{"formula": "VFeSb", "sg": "F-43m", "expt.": "thermal conductivity 13 W/(m K) (half-Heusler, 298 K)", "xc": "PET-MAD-S 1.6 (machine-learned potential)", "average lattice thermal conductivity at room temperature [W/m-K]": 17.67, "mean phonon thermal conductivity κ_ph at room temperature, excluding phonon-isotope scattering [W/m-K]": 17.79}
{"formula": "Hf4CN3", "sg": "Pm-3m, no. 221", "xc": "PET-OMAD-S (machine-learned potential)", "transverse sound velocity v_t of the polycrystalline aggregate [km/s]": 3.514, "elastic Debye temperature θ_D [K]": 512.4}
{"formula": "lithium arsenide", "sg": "P6_3/mmc, no. 194", "xc": "B3LYP", "calculated E_g^dir [eV]": 3.206}
{"formula": "layered lithium cobalt oxide", "sg": "R-3m, no. 166", "case": "biaxially strained by +2.4% in the (0001) plane", "expt.": "unstrained LiCoO2 (R-3m): highest zone-centre phonon 594 cm⁻¹ (powder, Raman mapping)", "xc": "PBEsol", "remark": "without LO-TO splitting", "top zone-centre optical mode [1/cm]": 567}
{"formula": "HgMgBi", "sg": "P4/nmm", "xc": "MS2", "mean atomic volume [Å³/atom]": 24.8}
{"formula": "MgCdSe2", "sg": "R-3m, no. 166", "xc": "PBE", "calculated energy gap [eV]": 0.63}
{"formula": "hcp Ag", "sg": "P63/mmc", "case": "at 3 GPa", "expt.": "Ag (P63/mmc) at ambient pressure: volume 17.81 Å³/atom (diffraction)", "xc": "r²SCAN", "mean atomic volume [Å³/atom]": 16.8}
{"formula": "NaNbO2", "sg": "P63/mmc", "expt.": "volume 11.01 Å³/atom (diffraction)", "xc": "PBEsol", "mean atomic volume [Å³/atom]": 10.8}
{"formula": "K2MgI4", "sg": "I4/mmm, no. 139", "xc": "PBEsol", "compression modulus [GPa]": 15}
{"formula": "antifluorite Na2S", "sg": "Fm-3m", "xc": "GW (G₀W₀@PBE)", "calculated energy gap [eV]": 4.28}
{"formula": "lithium thiogallate", "sg": "I-42d, no. 122", "xc": "r²SCAN", "m_h* (harmonic average over directions) [m_e]": 0.617}
{"formula": "ScInYN3", "sg": "P3m1, no. 156", "xc": "PBEsol", "heat of formation [eV/atom]": -1.25}
{"formula": "Ti2CuAl", "sg": "P4/mmm, no. 123", "xc": "PET-OMat-S (machine-learned potential)", "lowest zone-center optical phonon frequency (negative if imaginary) [1/cm]": 151.2}
{"formula": "Ga2AlAs2Sb", "sg": "I-4m2, no. 119", "xc": "PBEsol", "elastic tensor component C33 [GPa]": 95.08, "elastic tensor component C44 [GPa]": 46.41, "Poisson's ratio (Hill)": 0.256, "hardness (Vickers, empirical estimate) [GPa]": 5.558, "longitudinal wave speed c_L in a polycrystal [km/s]": 4.779, "transverse sound velocity v_t of the polycrystalline aggregate [km/s]": 2.736}
{"formula": "GePbC2", "sg": "P-4m2, no. 115", "xc": "PBEsol", "lowest zone-center optical phonon frequency (negative if imaginary) [1/cm]": 134.1, "average lattice thermal conductivity at room temperature [W/m-K]": 85.80, "lattice thermal conductivity perpendicular to the c axis at room temperature [W/m-K]": 99.02, "κ_L along the c axis at room temperature [W/m-K]": 59.35, "mean phonon thermal conductivity κ_ph at room temperature, excluding phonon-isotope scattering [W/m-K]": 110.9}
{"formula": "Ti2Cd", "sg": "I4/mmm, no. 139", "case": "biaxially strained by +1.6% in the (001) plane", "expt.": "unstrained Ti2Cd (I4/mmm): a = 2.865, c = 13.42 Å (powder, X-ray diffraction)", "xc": "PBEsol", "a-axis length [Å]": 2.862, "c-axis lattice parameter [Å]": 13.08, "crystallographic density D_x [g/cc]": 6.453, "mean nearest-neighbour (NN) spacing [Å]": 2.817, "shortest Ti–X distance (X in the first shell) [Å]": 2.794, "longest Ti bond length in the first coordination shell [Å]": 3.068}